Plasma energy: theory against experiment

### α-Fe
| source | value | notes |
|---|---|---|
| r²SCAN | 6.99 eV | calculated |
| r²SCAN+rVV10 | 6.926 eV | calculated |
| RPBE | 6.377 eV | calculated |
| PBE | 6.7 eV | calculated |
| PBEsol | 6.981 eV | calculated |
| expt. | 4.1 eV | - |
| expt. | 4.09 eV | Drude fit by eye to infrared optical constants |
| expt. | 3.94 eV | from infrared Drude fit, optical |

### C40 VSi2
| source | value | notes |
|---|---|---|
| r²SCAN, from the optical spectrum | 2.82 eV | calculated |
| r²SCAN | 2.79 eV | calculated |
| expt. | 2.75 eV | from optical constants |
| expt. | 2.7 eV | optical |

### Ni (Fm-3m)
| source | value | notes |
|---|---|---|
| LDA (VWN) | 7.184 eV | calculated |
| r²SCAN | 7.79 eV | calculated |
| LDA | 7.188 eV | calculated |
| WC | 6.991 eV | calculated |
| PBEsol | 7.22 eV | calculated |
| expt. | 4.9 eV | - |
| expt. | 4.88 eV | Drude fit by eye to infrared optical constants |

### EuB6 (Pm-3m)
| source | value | notes |
|---|---|---|
| r²SCAN | 1.69 eV | calculated |
| expt. | 0.606 eV | single crystal, 6 K, optical reflectivity |
| expt. | 0.409 eV | single crystal, 20 K, sum rule on the measured Drude optical conductivity |
| expt. | 0.255 eV | single crystal, 20 K, optical reflectivity |

### cubic ReO3 (Pm-3m)
| source | value | notes |
|---|---|---|
| r²SCAN | 5.87 eV | calculated |
| vdW-DF | 5.562 eV | calculated |
| LDA | 5.814 eV | calculated |
| PBEsol | 5.811 eV | calculated |
| RPBE | 5.556 eV | calculated |
| expt. | 5.5 eV | by Drude analysis of optical data, on a bulk sample |

### cubic Laves phase Au2Pb
| source | value | notes |
|---|---|---|
| r²SCAN | 2.55 eV | calculated |
| expt. | 3.9 eV | a mean that includes the distorted phases below 97 K, from 9 to 300 K, by optical reflectivity, on a single crystal |

### UBe13 (Fm-3c)
| source | value | notes |
|---|---|---|
| r²SCAN | 2.29 eV | calculated |
| expt. | 5.9 eV | free-carrier plasma energy, reflectivity |

### BaFe2As2 (I4/mmm)
| source | value | notes |
|---|---|---|
| r²SCAN | 0.81 eV | calculated |
| expt. | 1.87 eV | single crystal, in the basal plane, 300 K, ellipsometry |
| expt. | 1.5 eV | single crystal, in the basal plane, low-frequency Drude component, above the spin density wave transition, approximate, optical reflectance |
| expt. | 1.58 eV | in the basal plane, at 300 K, from a Drude-Lorentz fit of reflectivity, on a single crystal |